1. InTe (P6$_{3}$/mmc, #194): PBEsol+D3(BJ) (remark: without LO-TO splitting) ω$_{max}$(Γ) 216 cm⁻¹
2. Cs$_{2}$HgCl$_{4}$ (P2$_{1}$, #4), -1.6% biaxial strain in the (010) plane: PBEsol strain energy E$_{s}$ 1.364 meV per atom, mean in-plane stress (negative in compression) -0.311 GPa
3. Fe$_{5}$Co$_{2}$MnNi$_{2}$ (P4/mmm, #123), -3% uniaxial strain along [100]: MEAM (force field) strain energy E$_{s}$ 1.942 meV per atom, uniaxial normal stress (compression negative) -1.838 GPa
4. ceria (CeO$_{2}$): PBE reciprocal of the direction-averaged inverse hole effective mass 1.362 m₀, shear modulus (VRH average) 65.92 GPa, modulus of elasticity (Hill average) 175.3 GPa, elastic modulus C$_{11}$ 324.4 GPa, elastic modulus C$_{12}$ 95.58 GPa [measured: shear modulus = 82.7 GPa (cubic fluorite, ceramic, ultrasonic shear sound speed and XRD density), Young's modulus = 200 GPa (ceramic, 297 K), C11 = 403 GPa (fluorite, single crystal, 298 K), C12 = 105 GPa (Brillouin scattering)]
5. Ge$_{2}$InSbTe$_{5}$ (Cm, #8): PET-OMat-S (machine-learned potential) E$_{f}$ -0.12 eV/atom
6. LuGa3 (Pm-3m): LAK density of electronic states g(E) within roughly 0.2 eV on either side of the Fermi level 0.362 states/eV per atom
7. PbSrTi$_{2}$O$_{6}$ (Amm2, #38): PBEsol density 6.688 g/cc, ⟨d$_{NN}$⟩ 2.021 Å, unit-cell parameter a 7.796 Å, unit cell dimension b 5.544 Å, lattice constant c 5.590 Å, ⟨d$_{NN}$⟩ (Pb site, 12-fold coordination) 2.807 Å
8. K$_{2}$Na$_{3}$Ag$_{3}$Se$_{4}$ (Cm, #8), +1% biaxial strain in the (001) plane: PET-OMat-S+D3(BJ) (machine-learned potential) mean atomic volume 26.9 Å^3/atom
9. WP (P-6m2, #187), -1.5% biaxial strain in the (0001) plane: PET-OMat-S (machine-learned potential) mean atomic volume 14.3 Å^3/atom [measured: unstrained WP (Pnma): volume = 14.39 Å³/atom (diffraction)]
10. Mo3Pt (Pm-3m): EAM (force field) mean atomic volume 16.6 Å^3/atom [measured: Mo3Pt (Pm-3n): volume = 15.50 Å³/atom (diffraction)]
11. CsTlBr$_{3}$ (Pm-3m, #221): PBE mean atomic volume 40.4 Å^3/atom
12. FeCoPtNi (Pmm2, #25), +1.6% uniaxial strain along [010], other dimensions held: r2SCAN total magnetic moment per atom 1.51 μB/atom [measured: unstrained Fe0.25Co0.25Ni0.25Pt0.25 (alloy, Fm-3m): saturation moment per atom = 1.464 μB (magnetization isotherm at 50 K)]
13. Cu3NbTe2S2 (Cmm2): rSCAN reciprocal of the direction-averaged inverse hole effective mass 0.465 m₀
14. HgAlO$_{2}$ (R-3m, #166): PBE density of electronic states g(E) within roughly 0.2 eV on either side of the Fermi level 0.376 states/eV per atom, average band velocity magnitude at E$_{F}$ 3.580 10⁵ m/s
15. GaAl$_{3}$P$_{3}$As (Cm, #8), +2% biaxial strain in the (001) plane, other dimensions held: PBEsol ⟨d$_{NN}$⟩ 2.403 Å, smallest first-neighbour distance of aluminum 2.380 Å, longest Al bond length in the first coordination shell 2.489 Å
16. In2AlAs3 (Pm), -1.2% uniaxial strain along [100]: PBEsol strain energy E$_{s}$ 0.964 meV per atom, uniaxial normal stress (compression negative) -0.962 GPa
17. YSc2Al2N5 (Immm): SevenNet-0 (machine-learned potential) E$_{f}$ -1.45 eV/atom
18. SnSi7C8 (P3m1), -3% uniaxial strain along [0001]: PBEsol mean lateral strain ε$_{lat}$ 0.377 %
19. W$_{3}$TiS$_{4}$Te$_{4}$ (Pm, #6): r2SCAN+D3(BJ) density of electronic states g(E) within roughly 0.4 eV on either side of the Fermi level 0.416 states/eV per atom
20. Hf$_{8}$Al$_{2}$C$_{3}$N$_{3}$ (P-3m1, #164): MACE-MPA-0 (machine-learned potential) shear modulus (VRH average) 119.2 GPa, modulus of elasticity (Hill average) 295.3 GPa, elastic modulus C$_{11}$ 361.1 GPa, elastic modulus C$_{12}$ 107.5 GPa, elastic modulus C$_{13}$ 115.5 GPa, elastic modulus C$_{33}$ 303.0 GPa
21. ZrTiO4 (I41/amd), +0.5% biaxial strain in the (100) plane: rigid-ion Morse (force field) strain energy E$_{s}$ 0.488 meV per atom, mean in-plane stress (negative in compression) 1.192 GPa
22. BaMg$_{2}$Bi$_{2}$ (P-3m1, #164), +1.5% biaxial strain in the (0001) plane: PET-OMAD-S+D3(BJ) (machine-learned potential) lowest zone-center optical phonon frequency (negative if imaginary) 53.08 cm⁻¹
23. Hf3Zr2N5 (C2/m), -3% uniaxial strain along [100]: r2SCAN longest N bond length in the first coordination shell 2.349 Å, mean lateral strain ε$_{lat}$ 0.895 %
24. Sn$_{3}$PbSe$_{2}$Te$_{2}$ (I4/mmm, #139), -1.5% biaxial strain in the (001) plane: MACE-MPA-0 (machine-learned potential) mean atomic volume 30.2 Å^3/atom
25. CsK$_{2}$Mn$_{2}$O$_{4}$ (Fddd, #70): PBE+U mean atomic volume 18.4 Å^3/atom
26. VSnSe$_{4}$, isolated sheet: LDA ⟨d$_{NN}$⟩ 2.495 Å, height difference Δz between the highest and lowest atoms 3.119 Å, unit-cell parameter a 3.403 Å, unit cell dimension b 6.570 Å, ⟨d$_{NN}$⟩ (V site, 6-fold coordination) 2.464 Å
27. MoHfSe3Te (P3m1): rev-vdW-DF2 unit-cell parameter a 3.480 Å, lattice constant c 13.42 Å, density 7.540 g/cc, ⟨d$_{NN}$⟩ 2.646 Å, smallest first-neighbour distance of hafnium 2.614 Å, longest Hf bond length in the first coordination shell 2.906 Å
28. Mn$_{2}$CoPt (P4/mmm, #123), on the lattice of Mn2CoNi: r2SCAN total magnetic moment per atom 2.25 μB/atom
29. ordered Ga$_{0.5}$Al$_{0.5}$N (Pmc2$_{1}$, #26), -3% uniaxial strain along [010]: r2SCAN lowest zone-center optical phonon frequency (negative if imaginary) 151.4 cm⁻¹, average high-frequency dielectric constant 4.739, isotropically averaged refractive index n(λ → ∞) 2.177 [measured: Ga0.5Al0.5N (alloy, P63mc): electronic permittivity = 4.4 (film, in the basal plane, infrared ellipsometry)]
30. Ag$_{5}$CuGe$_{2}$ (Pmm2, #25): PBEsol mean atomic volume 16.1 Å^3/atom
31. ordered In$_{0.2}$Al$_{0.8}$P (R3m, #160): PBEsol mean atomic volume 21.7 Å^3/atom
32. rock-salt ZnO (Fm-3m), +2% biaxial strain in the (111) plane: GW (G0W0@LDA) calculated bandgap energy 2.08 eV [measured: unstrained ZnO (P63mc): band gap = 3.37 eV (300 K)]